Computed values

r2SCAN meta-GGA gives the (101) surface of L10 PdAg (space group P4/mmm) a work function of 4.84 eV.
the study of adsorption in HSE06+D4 (starting from r2SCAN's structures) predicts that the ScHfN2 (10-14) surface (space group R-3m) has an adsorption energy of H by HSE06+D4 of -0.27 eV, an adsorption energy of Cl by HSE06+D4 of -2.39 eV and an adsorption energy of H less that of Cl by HSE06+D4 of 2.12 eV.
r2SCAN meta-GGA predicts that Pd5HgP (space group P4/mmm) has a bulk modulus of 164 GPa.
r2SCAN+U gives MgMn2SnO6 (space group R3) a calculated least direct gap of 0.89 eV.
r2SCAN+rVV10 predicts that Eu3Tl2 (space group P4/mbm) has a net magnetic moment of 0.00 μB per atom.
r2SCAN+D4 gives the Ag2PtF6 (0001) surface (space group R-3) a surface energy of 0.19 J/m².
HSE06 hybrid DFT gives Cu3ZnNi4V16O48 (space group C2) a formation energy of -2.15 eV per atom.
r2SCANh predicts that LiAg17In9Al9O36 (space group P3m1) has a formation energy of -1.65 eV per atom.
r2SCAN meta-GGA predicts that the (112) surface of GdMg2Au (space group Cmcm) has a work function of 3.69 eV.
r2SCAN+rVV10 predicts that InAsTe3 (space group P21/m) has an elongation of the equilibrium shape of 1.092, a flatness of the equilibrium shape of 2.04, a share of the equilibrium shape on its main form of face of 43 %, a mean surface energy of the equilibrium shape of 0.28 J/m², a formation energy of a 5 nm particle of -0.118 eV per atom and a sphericity of the equilibrium shape of 0.84.
QSGW with the vertex predicts that rhombohedral Bi2Se3 (space group R-3m) has a band gap by QSGW with the vertex of 0.83 eV and a least direct gap by QSGW with the vertex of 0.83 eV. As measured, it has a band gap of 0.27 eV (tetradymite, 298 K) and a band gap of 0.2 eV (trigonal layered, optical measurement).
r2SCAN meta-GGA predicts that a dilute Cl solute in TiNb3C4 (space group Cmmm) has a heat of solution of Cl on C's site of 1.18 eV, a heat of solution of Cl on C's site at saturation of 3.10 eV and a change of volume by one atom of Cl on C's site of 11.6 Å³.